{"compound": "Fe3Pd3Mn2", "space_group": "Pmmm", "system": "+0.8% equibiaxial strain in (001)", "method": "PBEsol", "remark": "not the ground state", "D(E) averaged from about 0.2 eV below to about 0.2 eV above EF [states/eV per atom]": 1.067, "spin polarization near EF [%]": -53.40, "largest single-site spin moment (m_max) [μ_B]": 3.492, "energy difference ΔE with respect to the unstrained lattice [meV per atom]": 1.162, "average in-plane stress (tensile positive) [GPa]": 1.534}
{"compound": "Ta8Sn", "space_group": "I4/mmm", "method": "PET-OMat-S (machine-learned potential)", "atomic volume [Å^3/atom]": 19}
{"compound": "Mn5AlSi4", "space_group": "P4/mmm", "method": "PET-OMat-S (machine-learned potential)", "remark": "doubtful: it relaxed to a cell whose proportions differ from the given one's by over 8%", "shear modulus (VRH average) [GPa]": 54.55, "Hill-averaged Young's modulus [GPa]": 147.8, "elastic constant C11 [GPa]": 223.8, "elastic constant C12 [GPa]": 158.3, "elastic constant C13 [GPa]": 151.8, "elastic constant C33 [GPa]": 177.7}
{"compound": "NbGe", "space_group": "Immm", "system": "uniaxially strained by -1.5% along [100]", "method": "PBEsol+DMFT", "theoretical Eg [eV]": 0.0}
{"compound": "Sr2SnO4", "space_group": "P42/ncm", "system": "+2.4% biaxial strain in the (001) plane", "method": "PBEsol", "CBM effective mass [m_0]": 0.40}
{"compound": "Cd2EuSb2", "space_group": "P-3m1", "method": "rMS-RPBEl", "D(E) averaged from about 0.2 eV below to about 0.2 eV above EF [states/eV per atom]": 0.470, "spin polarization near EF [%]": 93.08, "largest single-site spin moment (m_max) [μ_B]": 6.634}
{"compound": "CoRh6Ag", "space_group": "P4/mmm", "method": "PBEsol", "remark": "not the ground state", "theoretical Eg [eV]": 0.0}
{"compound": "AgCu7", "space_group": "R-3m", "method": "SevenNet-l3i5 (machine-learned potential)", "shear modulus (VRH average) [GPa]": 36.22, "Hill-averaged Young's modulus [GPa]": 99.64, "elastic constant C11 [GPa]": 198.4, "elastic constant C12 [GPa]": 112.9, "elastic constant C13 [GPa]": 91.38, "elastic constant C33 [GPa]": 214.1}
{"compound": "NpOSe", "space_group": "P4/nmm", "method": "MACE-MPA-0 (machine-learned potential)", "atomic volume [Å^3/atom]": 17, "measured": "volume 17.31 Å³/atom (100 K, diffraction)"}
{"compound": "Ni5CdP", "space_group": "P4/mmm", "system": "with the lattice vectors of Ni5InP", "method": "r2SCAN", "elastic constant C33 [GPa]": 256.9, "elastic constant C44 [GPa]": 71.90, "νH": 0.331, "speed of sound (longitudinal, polycrystalline) [km s⁻¹]": 5.627, "polycrystalline shear wave velocity [km s⁻¹]": 2.826, "Debye temperature from elastic constants [K]": 410.7}
{"compound": "AgAuSnO2", "space_group": "C2/c", "method": "PBEsol", "direction-averaged hole mass mh (harmonic mean) [m_0]": 0.401, "shear modulus (VRH average) [GPa]": 17.92, "Hill-averaged Young's modulus [GPa]": 49.25, "νH": 0.374, "speed of sound (longitudinal, polycrystalline) [km s⁻¹]": 3.093}
{"compound": "SnPb2Si13", "space_group": "P-42m", "method": "SG4", "bulk modulus [GPa]": 78}
{"compound": "alpha-tungsten monoboride", "space_group": "I41/amd", "system": "uniaxially strained by +4.5% along [100]", "method": "PBEsol", "R(589 nm) [%]": 61.17, "index of refraction at 589 nm": 3.446, "optical extinction coefficient at a wavelength of 589 nm": 3.967, "index of refraction at 193 nm": 2.181, "optical extinction coefficient at a wavelength of 193 nm": 2.574}
{"compound": "Cu2ZnSiS4 (copper zinc silicon sulfide)", "space_group": "Pc", "system": "-4.5% equibiaxial strain in (001)", "method": "HSE06", "theoretical smallest direct gap [eV]": 2.971, "energy difference ΔE with respect to the unstrained lattice [meV per atom]": 34.42, "average in-plane stress (tensile positive) [GPa]": -5.871, "measured": "unstrained Cu2ZnSiS4 (wurtz-stannite, Pmn21): smallest direct gap 3.39 eV (single crystal, E perpendicular to c, extrapolated to 0 K, piezoreflectance)"}
{"compound": "NdNiAl2", "space_group": "Cmcm", "system": "uniaxially strained by +1% along [001]", "method": "PBEsol", "atomic volume [Å^3/atom]": 18}
{"compound": "chalcopyrite zinc silicon arsenide", "method": "r2SCAN", "direction-averaged hole mass mh (harmonic mean) [m_0]": 0.193}